orthorhombic GeH<sub>3</sub>Cl (Cmc2<sub>1</sub>), at a pressure of 6 GPa / HSE06+D3 (remark: without LO-TO splitting) / maximum zone-center phonon frequency (no LO-TO splitting) 2309 cm⁻¹
cubic FeIrRhGe (F-43m) / HISS (remark: doubtful: the cells may be in different spin or electronic states, so their differences needn't come from the stated change; without LO-TO splitting) / maximum zone-center phonon frequency (no LO-TO splitting) 253 cm⁻¹
tetragonal SrMgHfPt<sub>2</sub> (I-4m2) / DFT-HSE06 (remark: without LO-TO splitting) / maximum zone-center phonon frequency (no LO-TO splitting) 294 cm⁻¹
tetragonal CuPt (P4/mmm) / MACE-MPA-0 (machine-learned potential) (remark: without LO-TO splitting) / maximum zone-center phonon frequency (no LO-TO splitting) 200 cm⁻¹
InGa4P4Sb (R3m) / DFT-r2SCAN (remark: without LO-TO splitting) / maximum zone-center phonon frequency (no LO-TO splitting) 377 cm⁻¹
MgSnBr6 (R-3), -1.5% biaxial strain in the (0001) plane / r²SCAN+D3(BJ) (remark: without LO-TO splitting) / maximum zone-center phonon frequency (no LO-TO splitting) 231 cm⁻¹
monoclinic In<sub>2</sub>GaAlAs<sub>3</sub>P (Cm) / DFT-r2SCAN (remark: without LO-TO splitting) / maximum zone-center phonon frequency (no LO-TO splitting) 352 cm⁻¹
rhombohedral In<sub>3</sub>AlP<sub>3</sub>As (R3m) / DFT-PBEsol (remark: without LO-TO splitting) / maximum zone-center phonon frequency (no LO-TO splitting) 425 cm⁻¹
monoclinic InAlSSe (Pm) / rVV10 (remark: without LO-TO splitting) / maximum zone-center phonon frequency (no LO-TO splitting) 422 cm⁻¹
LuZrPd2Sb2 (P-3m1) / MACE-MPA-0 (machine-learned potential) (remark: without LO-TO splitting) / maximum zone-center phonon frequency (no LO-TO splitting) 190 cm⁻¹
orthorhombic NaYSeTe (I2<sub>1</sub>2<sub>1</sub>2<sub>1</sub>), under biaxial strain of -0.8% in the (001) plane / DFT-r2SCAN (remark: without LO-TO splitting) / maximum zone-center phonon frequency (no LO-TO splitting) 227 cm⁻¹
rhombohedral AgCNS (R3m) / DFT-r2SCAN (remark: without LO-TO splitting) / maximum zone-center phonon frequency (no LO-TO splitting) 2204 cm⁻¹ [experimental value: AgCNS (C2/c): highest zone-centre phonon = 2150 cm⁻¹ (powder, Raman)]
monoclinic Sc<sub>2</sub>S<sub>3</sub> (C2/m), uniaxially strained by -2.25% along [010], zero transverse strain / DFT-r2SCAN (remark: without LO-TO splitting) / maximum zone-center phonon frequency (no LO-TO splitting) 385 cm⁻¹
tetragonal CuPdAs (P4/nmm) / DFT-HSE06 (remark: without LO-TO splitting) / maximum zone-center phonon frequency (no LO-TO splitting) 196 cm⁻¹
tetragonal MgFePt<sub>2</sub> (P4/mmm), under biaxial strain of +0.5% in the (001) plane / SevenNet-l3i5 (machine-learned potential) (remark: doubtful: it relaxed to a cell whose proportions differ from the given one's by over 8%; without LO-TO splitting) / maximum zone-center phonon frequency (no LO-TO splitting) 339 cm⁻¹
SrPt2 (Fd-3m) / DFT-PBEsol (remark: without LO-TO splitting) / maximum zone-center phonon frequency (no LO-TO splitting) 197 cm⁻¹